Calculated properties

| Crystal | Space group | experiment | Functional | Remark | Mean atomic volume [Å³/atom] |
|---|---|---|---|---|---|
| PtRu₃Al₄ | P4/mmm | - | r²SCAN | - | 13.5 |
| Cu₂HgSiS₂Se₂ | Fmm2 | - | GGA-PBEsol | - | 20.4 |
| BaZnGe₃ | I4mm | - | GGA-PBEsol | - | 21.9 |
| CaAg₂ZnF₈ | C2/m | - | r²SCAN | - | 14.3 |
| GdVO4 | I41/amd | volume 13.86 Å³/atom (293 K, diffraction) | r²SCAN | - | 13.7 |
| CdHg₅S₂Se₄ | P1 | - | Stillinger-Weber (force field) | - | 27.0 |
| NiAg8 | I4/mmm | - | PET-OMat-S (machine-learned potential) | - | 17.0 |
| HfTi₃Se₈ | P3̄m1 | - | DFT-LDA | - | 20.7 |
| Ru₃RhCo₃ | R3m | - | PET-OMat-S (machine-learned potential) | - | 12.8 |
| HfZr₇V₆Fe₆W₄ | R3m | - | GGA-PBEsol | - | 15.5 |
| IrPdNi₄Ge₄Si₂ | I4mm | - | MACE-MPA-0 (machine-learned potential) | - | 14.0 |
| ScPd₆PbGe | P6̄ | - | r2SCAN+rVV10 | - | 16.3 |
| Sc₈RuCu₂ | C2/m | - | r2SCAN+SOC | - | 20.2 |
| ZnO₂ | Fm3̄m | - | mBEEF | - | 9.9 |
| PtGeSb | P21/c | - | GGA-PBEsol | - | 20.2 |
| RhCu₅Al₆ | Cmmm | - | GGA-PBEsol | - | 12.9 |
| HfTiGe | P-62m | - | r²SCAN | - | 17.7 |
| Sn₄CdHg₃S₈ | P3̄m1 | - | GGA-PBEsol | - | 24.8 |
| MgN₆ | Fddd | - | r²SCAN | doubtful: the result may have an error that comes from the set-up or the analysis | 16.4 |
| ZnSe | R3m | ZnSe (F-43m): volume 22.55 Å³/atom (diffraction) | r²SCAN | - | 22.7 |
| MnCrCo₂Ge₂ | C2/m | - | GGA-PBEsol | - | 11.8 |
| HgZn₃S₂Se₂ | Pmm2 | - | GGA-PBEsol | - | 22.2 |
| K2W2O7 | P21/c | volume 14.36 Å³/atom (diffraction) | DFT-LDA | - | 13.7 |
| H₃SeBr | R3m | - | rev-vdW-DF2 | doubtful: it relaxed to a cell whose proportions differ from the given one's by over 8% | 16.3 |